Calculated properties

* VZr₃CN (Imm2), in the Ti₃VCN lattice: PBEsol+DMFT largest lasting moment of a d shell in the paramagnet 0.180 μB, largest instantaneous moment of a d shell 1.817 μB, mass enhancement of the quasiparticles 1.116
* tetragonal CdCu₂GeSe₄: DFT (PBEsol) calculated band gap 0.00 eV; vs experiment: band gap 1.29 eV (α, stannite type)
* Ge₇Si₃ (R3m): GFN1-xTB (tight binding) elastic constant C33 132.4 GPa, elastic constant C44 33.58 GPa, Poisson's ratio (Hill average) 0.283, Vickers hardness (empirical estimate) 5.616 GPa, longitudinal speed of sound in a polycrystal 5.430 km/s, transverse speed of sound in a polycrystal 2.988 km/s
* SnInAu (Pmn2₁): HISS+SOC volume 23.9 Å³/atom
* Ga₂ZnAgLa (I4̄m2): HSEsol density of states within about 0.2 eV of the Fermi level 0.317 states/eV per atom
* CaPtAs (P-6m2): rSCAN volume 21.4 Å³/atom
* AlFe (Imma), at 2 GPa: r²SCAN+SOC density of states within about 0.2 eV of the Fermi level 0.553 states/eV per atom, largest spin moment on one atom 2.349 μB, largest orbital moment on one atom, in size 0.053 μB; vs experiment: AlFe (Pm-3m) at ambient pressure: ordered moment 0 μB (for Fe)
* IrYP₂ (I4̄m2): optB88-vdW volume 18.5 Å³/atom